DFT results

With AM05, we obtain for Sr2LaNbO6 (I4/m) (remark: doubtful) a reciprocal of the direction-averaged inverse hole effective mass of 2.307 m_0.

When Sc2MnS4 (Fd-3m) is measured, the ordered moment is 5.27 μB (cubic spinel, single crystal, for Mn, 1.38 K, single-crystal neutron diffraction refinement). Calculations on Sc2MnS4 (Fd-3m) with r2SCAN meta-GGA yield a max. atomic spin moment ms of 4.363 μB.

Calculations on Rb2K2Se3S3 (Cm) with PET-MAD-S 1.6 (machine-learned potential) yield an atomic volume of 31 Å3/atom.

Calculations on Al2PAs (R3m) with DFT (PBEsol) yield a reciprocal of the direction-averaged inverse hole effective mass of 0.281 m_0, a Hill shear modulus of 42.52 GPa, a Young's modulus E in the Hill approximation of 108.2 GPa, a C11 of 144.3 GPa and a C12 of 51.23 GPa.

With DFT (PBE), we obtain for Hf3PtS8 (R-3m) a K0 of 41 GPa.

Calculations on ZnTiIr2 (Fm-3m) (-0.8% biaxial strain in the (111) plane) with DFT (PBE) yield a strain energy of 2.637 meV/atom and an average in-plane normal stress (+ tensile, − compressive) of -3.702 GPa.

Calculations on hexagonal close-packed Li (+2.4% equibiaxial strain in (11-20)) with optB88-vdW yield a D(E) averaged from about 0.2 eV below to about 0.2 eV above EF of 0.489 states/eV per atom, a mean Fermi speed of 8.023 10⁵ m/s, a strain energy of 1.975 meV/atom and an average in-plane normal stress (+ tensile, − compressive) of 0.657 GPa.

With EAM (force field), we obtain for Co2NiCu2 (P3m1) (+0.75% [0001] uniaxial strain) a strain energy of 0.484 meV/atom and a uniaxial stress (+ tensile, − compressive) of 1.804 GPa.

Calculations on PbReS2Se2 (P3m1) (at 1.5 GPa) with rev-vdW-DF2 yield a lattice parameter a of 3.636 Å, a c-axis lattice parameter of 11.37 Å, a ρ of 7.849 g/cm3, a mean nearest-neighbor separation of 2.583 Å, a min. S–1NN distance of 2.389 Å and a maximum distance from S to its first-shell neighbors of 2.665 Å.

With DFT (PBEsol), we obtain for MoAg (Cmmm) a K0 of 195 GPa.

In experiments on Ba2ZrTiO6 (alloy, Pm-3m), the band gap is 3.3 eV (diffuse reflectance). Calculations on Ba2ZrTiO6 (Fm-3m) with PBE0+D3(BJ) yield a calculated bandgap of 4.7 eV.

In experiments on unstrained MnTe (NiAs type, P63/mmc), the ordered moment is 5 μB (for Mn). With WC, we obtain for MnTe (P63/mmc) (+2.4% biaxial strain in the (0001) plane) a D(E) averaged from about 0.2 eV below to about 0.2 eV above EF of 1.174 states/eV per atom, a mean Fermi speed of 2.352 10⁵ m/s, a spin polarization near the Fermi level of -35.13 % and a max. atomic spin moment ms of 2.225 μB.

With DFT (PBEsol), we obtain for InGa4AlAs6 (Cm) an electron band mass of 0.03 m_0.

With PBE+D3(BJ), we obtain for NbMo2ReS8 (P-6m2) (-2.25% biaxial (0001) strain at constant perpendicular cell length) a mean nearest-neighbor separation of 2.402 Å, a min. Mo–1NN distance of 2.392 Å and a maximum distance from Mo to its first-shell neighbors of 2.397 Å.

Calculations on CuPt-ordered InGaAs2 (R3m) with DFT-LDA (remark: doubtful) yield a Hill shear modulus of 33.63 GPa, a Young's modulus E in the Hill approximation of 85.94 GPa, a Poisson's ratio from the Hill-averaged bulk and shear moduli of 0.278, an empirically predicted hardness HV of 5.078 GPa, an aggregate compressional wave velocity VP of 4.430 km/s and a transverse wave speed cT in a polycrystalline solid of 2.457 km/s.

Calculations on TiCu3O4 (P2/m) (at 3 GPa) with MACE-MPA-0 (machine-learned potential) yield an atomic volume of 12 Å3/atom.

With HSE06@PBE, we obtain for La2SSe2 (P-6m2) (+2.4% equibiaxial strain in (10-10)) a calculated bandgap of 2.0 eV.

Experimentally, unstrained ZrO2 (Pca21) has a volume of 11.28 Å³/atom (diffraction). Calculations on ZrO2 (Pca21) (-1% biaxial strain in the (001) plane) with DFT (PBEsol) yield an atomic volume of 11 Å3/atom.

With r2SCAN meta-GGA, we obtain for Ge2Sb2Te5 (Cm) an atomic volume of 32 Å3/atom.

Experiment gives MoC (phase not stated) a formation enthalpy of -2 kcal/mol, or -0.0434 eV/atom (298 K). With DFT (PBEsol), we obtain for γ'-MoC (P6_3/mmc) an E_f of -0.1 eV atom⁻¹.

With DFT (PBEsol), we obtain for ZrNbO4 (C2/m) an atomic volume of 13 Å3/atom.

Measurements on BaTiO3 (cubic, Pm-3m) at ambient pressure find a Young's modulus of 120 GPa (ceramic, above Tc), a C11 of 214 GPa, a C12 of 140 GPa and a C44 of 119 GPa. Measurements on BaTiO3 (tetragonal, P4mm) at ambient pressure find a shear modulus of 67 GPa (polycrystal, 293 K, isotropic average from single-crystal data). With DFT (PBEsol), we obtain for cubic BaTiO3 (Pm-3m) (optimized at 4 GPa from an initial Imma geometry) a Hill shear modulus of 124.3 GPa, a Young's modulus E in the Hill approximation of 308.4 GPa, a C11 of 351.5 GPa, a C12 of 121.5 GPa, a C44 of 130.9 GPa and an enthalpy with the Pm-3m phase taken as zero of -0.08 meV/atom.

Calculations on CoNiSi2 (Pmc21) with DFT (PBE) yield a D(E) averaged from about 0.2 eV below to about 0.2 eV above EF of 0.337 states/eV per atom.

Calculations on CdZn5O6 (P3m1) (-1% equibiaxial strain in (0001)) with MACE-MPA-0 (machine-learned potential) yield an atomic volume of 13 Å3/atom.

Calculations on ZrTa2Mo (P2/m) (at 10 GPa) with LAK yield a D(E) averaged from about 0.2 eV below to about 0.2 eV above EF of 0.952 states/eV per atom and a mean Fermi speed of 3.980 10⁵ m/s.

Experimentally, unstrained InGaO3 (β-Ga2O3 type, C2/m) has a band gap of 3.3 eV (approximate). Calculations on InGaO3 (P6_3/mmc) (+0.8% equibiaxial strain in (0001)) with PBE0@PBE yield a calculated bandgap of 3.5 eV.

With DFT (PBEsol), we obtain for Sr3Cr2O5Br2 (I4/mmm) an E_f of -2.4 eV atom⁻¹.

In experiments on SrZrO3 (Pnma), the volume is 13.79 Å³/atom (diffraction). With rigid-ion Morse (force field), we obtain for tetragonal SrZrO3 (I4/mcm) an atomic volume of 14 Å3/atom.

Calculations on In7P5As2 (Imm2) (Imm2 site ordering, fraction of unlike pairs = 29%) with GFN1-xTB (tight binding) yield an atomic volume of 27 Å3/atom.

With PBE+D3(BJ), we obtain for ZrWS2Se2 (Pm) an atomic volume of 21 Å3/atom.

Calculations on Ta2RuFe (P4/mmm) with MACE-MPA-0 (machine-learned potential) yield an atomic volume of 15 Å3/atom.

With DFT-LDA, we obtain for VTiO3 (Pm-3m) (at 4 GPa) an atomic volume of 10 Å3/atom.